DFT results

BiMn (P63/mmc) was studied in LDA+SOC, where its density of states N(E) averaged over approximately EF ± 0.2 eV equals 0.611 states/eV per atom and its maximum local spin moment equals 3.314 μB. Measurements on it find an ordered moment of 4 μB (low-temperature phase, NiAs type, for Mn, 10 K, neutron diffraction).
Zr2HfO6 (C2) (-1.2% uniaxial strain along [100]) was studied in PBEsol, where its conduction-band effective mass equals 0.64 m_0.
Within PBE, PtSi (Fm-3m) (remark: doubtful: it includes the strain energy of another functional's geometry) is found to have an E_f of -0.32 eV/atom. When PtSi (Pnma) is measured, the formation enthalpy is -120 kJ/mol (298.15 K).
Within PBEsol, Ni5CoFeMn (Pmm2) (+2.4% biaxial strain in the (001) plane) is found to have an a of 3.558 Å, a b of 3.615 Å, a lattice constant c of 6.772 Å, a density of 8.829 g cm⁻³, a mean NN distance of 2.443 Å and a shortest Fe–neighbor distance in the first coordination shell of 2.412 Å.
Zn4SbB3O10 (Cm) was studied in PBE, where its mean radius of the first coordination shell around the zinc site equals 2.335 Å.
D022 Pd3V (+2.4% biaxial strain in the (001) plane) was studied in PBEsol, where its magnetic moment per atom equals 0.10 μB per atom.
Within PBEsol, wurtzite BiIn (remark: doubtful) is found to have a density of states N(E) averaged over approximately EF ± 0.2 eV of 0.045 states/eV per atom.
MgSnO2 (P3m1) was studied in PBEsol, where its density equals 4.629 g cm⁻³, its mean NN distance equals 2.071 Å, its a equals 3.380 Å, its lattice constant c equals 12.69 Å and its Sn-site bond length averaged over the 4 nearest neighbours equals 2.427 Å.
Within PBEsol, VTi3O8 (C2/m) is found to have an E_f of -2.94 eV/atom.
GaCu3Ni3Ta (Pmmm) (-2.4% uniaxial strain along [100]) was studied in PBEsol (remark: doubtful), where its avg. transverse strain εT equals 1.128 %.
PtTiS2Se2 (P2/m) was studied in r2SCAN+rVV10 (remark: doubtful: it includes the strain energy of another functional's geometry), where its E_f equals -0.86 eV/atom.
Within r2SCAN, VZr2HfN4 (Pmm2) is found to have a volume of 11.4 Å3/atom.
CuCaGeSe3 (P-6) was studied in PBE (remark: without LO-TO splitting), where its maximum zone-center phonon frequency (no LO-TO splitting) equals 252 1/cm.
Zn2MgO3 (R3) (at 5 GPa) was studied in PBEsol, where its directionally averaged hole effective mass (harmonic mean) equals 0.715 m_0.
Within SevenNet-0 (machine-learned potential), Sb2Sn2O7 (Fd-3m) is found to have a volume of 13.6 Å3/atom.
Within r2SCAN, HfSe2 (P21/c) (remark: doubtful) is found to have an average electronic part of the relative permittivity of 11.50 and a mean long-wavelength refractive index of 3.391. In experiments on HfSe2 (P-3m1), the electronic permittivity is 7.25 (in the basal plane, FTIR micro-reflectance) and the refractive index is 2.84 (at 589 nm, only one index listed).
WMoO6 (P4mm) was studied in MACE-MPA-0 (machine-learned potential), where its volume equals 14.6 Å3/atom.
Within r2SCAN, TiWO4 (Cmmm) (at 6 GPa) is found to have a volume of 10.6 Å3/atom.
Within PBE+D3(BJ), AgAsBr4 (C2/m) is found to have a calculated Eg (direct) of 1.127 eV.
Within PBE, WMoS4 (P-6m2) (at 1 GPa) is found to have a calculated electronic band gap of 0.72 eV. As measured, WMoS4 (alloy, P63/mmc) at ambient pressure has a band gap of 1.4 eV (photoluminescence at ambient conditions).
Within PBEsol, Ni3Co3Fe2 (P4mm) is found to have a magnetic moment per atom of 1.47 μB per atom.
Within WC, cubic ZrSrO3 (Pm-3m) is found to have an arithmetic mean of the Voigt and Reuss shear moduli of 93.88 GPa, an E_VRH of 236.5 GPa, a single-crystal elastic constant C11 of 341.8 GPa, a single-crystal elastic constant C12 of 75.14 GPa and a single-crystal elastic constant C44 of 74.00 GPa. When ZrSrO3 (perovskite, Pnma) is measured, the Young's modulus is 170 GPa.
An isolated sheet of BiSbSe3 was studied in HSE06, where its calculated electronic band gap equals 1.16 eV.
AlTlPAs (P3m1) was studied in HSE06, where its calculated Eg (direct) equals 0.321 eV.